First-principles data

## ordered Ge0.2Si0.8C (Imm2, no. 44)
r2SCAN results
volume: 10.6 Å³ per atom

## ordered WSe1.25Te0.75 (Cm, no. 8)
PBE+D3(BJ) results
volume: 21.5 Å³ per atom

## orthorhombic sodium tantalate (Pnma, no. 62), under 8 GPa
PET-OMAD-S+D3(BJ) (machine-learned potential) results
volume: 10.9 Å³ per atom
measured: NaTaO3 (Pnma) at ambient pressure: volume = 11.74 Å³/atom (diffraction)

## Si2GeN4 (P21/m, no. 11), biaxially strained by -2.4% in the (100) plane
PET-OMat-S (machine-learned potential) results
volume: 10.9 Å³ per atom

## Zr3VC4 (Pm-3m, no. 221)
LDA results
volume: 11.5 Å³ per atom

## MoPb2 (I4/mmm, no. 139)
PBE results
volume: 22.5 Å³ per atom

## Sr2TiVO6 (P4/mmm), -0.8% biaxial strain in the (100) plane
MACE-MPA-0 (machine-learned potential) results
volume: 12.0 Å³ per atom

## PtCdIn8 (C222, no. 21)
PBEsol results
volume: 24.6 Å³ per atom